First-principles data

At the DFT (LDA) level, Fe3Ni2 (P4/mmm) (+1.6% uniaxial strain along [100]) shows a density of states within about 0.2 eV of the Fermi energy of 0.832 states/eV per atom, a spin polarization ratio near the Fermi energy of -22.16 % and a highest spin magnetic moment among all atomic sites of 2.538 μ_B. In the lab, unstrained Fe0.6Ni0.4 (alloy, Fm-3m) shows an ordered moment of 2.44 μB (polycrystal, for Fe, 298 K, disordered, neutron scattering).
According to WC, SnCd$_4$Se$_2$Te$_3$ (R$\bar{3}$m) (remark: doubtful: it includes the strain energy of another functional's geometry) has a formation energy of -0.36 eV per atom.
At the MACE-MPA-0 (machine-learned potential) level, Zr2IrCo (R-3m) shows a θ$_D$ from elastic constants of 253.2 K.
At the WC level, BaGe2 (P6/mmm) (on the lattice of BaSi2) shows a computed band gap E$_g$ of 0.00 eV. In the lab, unstrained BaGe2 (orthorhombic, Pnma) shows a band gap of 1.0 eV.
According to MEAM (force field), Fe$_8$Co$_2$Mn (C2/m) (remark: without LO-TO splitting) has a top zone-centre optical mode of 298 cm^-1.
According to DFT (r2SCAN), Sn$_2$Pd$_2$Y (P4/nmm) has a density of states within about 0.2 eV of the Fermi energy of 0.465 states/eV per atom.
At the DFT (r2SCAN) level, GaY$_3$O$_6$ (Cmc2$_1$) shows a median photon energy hν for optical transitions of 9.692 eV.
At the DFT (PBEsol) level, Ga$_5$Fe$_2$Ba (Immm) shows a longitudinal sound speed in the polycrystalline material of 4.065 km/s, a transverse wave speed c$_T$ in a polycrystalline solid of 2.329 km/s and a θ$_D$ from elastic constants of 293.1 K.
At the DFT (PBEsol) level, Ta3FePt (Cmme) shows a total magnetic moment per atom of 0.36 μB per atom.
At the hybrid DFT (HSE06) level, hafnium disulphide (P4$_2$/nmc) shows an effective mass of electrons of 0.44 m₀.
According to SevenNet-l3i5 (machine-learned potential), RhCu7 (P-6m2) (at 10 GPa) has a mean atomic volume of 12.7 Å3/atom.
According to MACE-MPA-0+D3(BJ) (machine-learned potential), InGa2Al3As6 (P3m1) (+1.6% uniaxial strain along [11-20], other dimensions held) has an E(ε) − E(0) of 2.236 meV per atom and a σ (uniaxial, tension positive) of 1.854 GPa.
At the hybrid DFT (HSE06) level, CdCaAs (C2/m) (using the CaZnAs cell parameters) shows an average nearest-neighbor distance of 2.698 angstrom and an average of the 4 shortest interatomic distances from the Cd site of 2.708 angstrom.
According to DFT (PBEsol), Ag$_2$EuSi$_2$ (I4/mmm) ((110) biaxial strain, ε = -1.6%) has an ε$_{zz}$ (z normal to the (110) plane) of 1.582 %.
At the DFT (PBEsol) level, ordered Ag$_2$ZnSn$_{0.5}$Si$_{0.5}$O$_4$ (P1) ((100) biaxial strain, ε = -1.6%) shows an E(ε) − E(0) of 2.900 meV per atom and a direction-averaged in-plane stress σ$_{ip}$ (positive for tension) of -1.957 GPa.
At the PET-OMAD-S (machine-learned potential) level, AgSe (I4/m) (under uniaxial strain of -2.4% in the [001] direction) shows a mean atomic volume of 23.5 Å3/atom.
At the hybrid DFT (HSE06) level, ordered In$_{0.8}$Al$_{0.2}$Sb (Cm) shows an average Sb-site bond length (first coordination sphere) of 2.789 angstrom.
At the PET-OMat-S (machine-learned potential) level, CrRu$_3$Ta$_2$N$_6$ (C2/m) shows a B$_0$ of 251 GPa.
At the DFT (r2SCAN) level, scheelite yttrium orthoniobate ((001) biaxial strain, ε$_∥$ = +2%, ε$_⊥$ = 0) shows an average nearest-neighbor distance of 1.966 angstrom, a minimum distance from O to its nearest neighbors of 1.881 angstrom and a longest O bond length in the first coordination shell of 1.881 angstrom.
At the HISS level, Mg3LuSc2N3O3 (C2/m) shows a computed min. direct gap of 2.554 eV and a hole effective mass m$_h$* harmonically averaged over directions of 0.361 m₀.
According to hybrid DFT (HSE06), Co$_3$NiPt$_2$ (C2/m) has a mean atomic volume of 13.3 Å3/atom.
At the DFT (PBEsol) level, tin(II) diphosphate (P2$_1$/c) (using the Cu$_2$P$_2$O$_7$ cell parameters) shows a hole effective mass m$_h$* harmonically averaged over directions of 0.907 m₀.
At the DFT (PBEsol) level, Co$_3$FeHf$_2$ (P6$_3$/mmc) shows a mean atomic volume of 13.0 Å3/atom.
According to DFT (PBEsol), PtCoMn$_2$ (P4/mmm) (remark: without LO-TO splitting) has a top zone-centre optical mode of 283 cm^-1.
According to DFT (r2SCAN), Zn2GdGe2 (I4/mmm) (on the lattice of GdCu2Ge2) has a density of states within about 0.2 eV of the Fermi energy of 0.322 states/eV per atom, a spin polarization ratio near the Fermi energy of -17.40 % and a highest spin magnetic moment among all atomic sites of 6.806 μ_B.
At the DFT (PBEsol) level, Al$_4$Pd$_5$La (P4/mmm) shows a density of states within about 0.2 eV of the Fermi energy of 0.355 states/eV per atom, a Voigt–Reuss–Hill shear modulus of 51.24 GPa, an isotropic Young's modulus in the Voigt–Reuss–Hill (VRH) scheme of 137.2 GPa, a stiffness matrix element C11 of 169.5 GPa, a stiffness matrix element C12 of 129.6 GPa and a stiffness matrix element C13 of 111.7 GPa.
According to PET-MAD-S 1.6 (machine-learned potential), AlTa$_2$HfC$_4$ (P1) (P1 chemical order, 58% hetero-pairs) has a Voigt–Reuss–Hill shear modulus of 178.3 GPa, an isotropic Young's modulus in the Voigt–Reuss–Hill (VRH) scheme of 432.7 GPa, a max. Γ phonon freq. (computed cell) of 784.6 cm^-1, an energy relative to the C2/m ordering of -4.913 meV per atom, a Poisson's ratio (Voigt–Reuss–Hill average) of 0.213 and a longitudinal sound speed in the polycrystalline material of 6.519 km/s.
At the hybrid DFT (HSE06) level, SnPb$_5$S$_5$Te (P3m1) (remark: doubtful: it includes the strain energy of another functional's geometry) shows a formation energy of -0.42 eV per atom.
At the DFT (PBEsol) level, D022 Ni$_3$V (I4/mmm) shows a mean atomic volume of 10.8 Å3/atom. As measured, Ni3V (I4/mmm) has a volume of 11.31 Å³/atom (diffraction).
At the MS-PBEl level, ordered AgAlS$_{1.5}$Te$_{0.5}$ (C2) (under uniaxial strain of +0.8% in the [001] direction) (remark: doubtful) shows a hole effective mass m$_h$* harmonically averaged over directions of 1.328 m₀.
At the DFT (r2SCAN) level, Co4Al3Si (R3) shows a density of states within about 0.2 eV of the Fermi energy of 0.757 states/eV per atom.
According to DFT (r2SCAN), Sr2FeZnO6 (Fm-3m) (at 3 GPa) has a unit cell dimension a of 7.701 angstrom, a ρ of 5.708 g cm⁻³, an average nearest-neighbor distance of 2.034 angstrom, a minimum distance from Zn to its nearest neighbors of 2.010 angstrom, a longest Zn bond length in the first coordination shell of 2.010 angstrom and a relative change in volume ΔV/V$_0$ of -1.974 %.